Crystal	Space group	Case	Method	Atomic volume [Å³/atom]	experiment
NbMo2	Fmmm	-	PET-MAD-S 1.6 (machine-learned potential)	16.4	-
TiMo intermetallic	Pmm2	-	PBE	16.1	-
TaNbN2	Imm2	-	PBE	10.9	-
indium gallium oxide InGaO₃	P6₃/mmc	under biaxial strain of -0.8% in the (0001) plane	r2SCAN	11.4	unstrained InGaO3 (P63/mmc): volume = 11.42 Å³/atom (diffraction)